{"formula": "MgSnTe₂", "sg": "R3̄m, #166", "case": "P = 1 GPa", "xc": "HSE12s", "average DOS within approximately ±0.2 eV of the Fermi level [states/eV per atom]": 0.015}
{"formula": "chalcopyrite copper aluminium disulphide", "sg": "I4̄2d, #122", "observed": "volume 18.38 Å³/atom (diffraction)", "xc": "PBEsol+D3(BJ)+U", "cell volume per atom [Å³ per atom]": 18}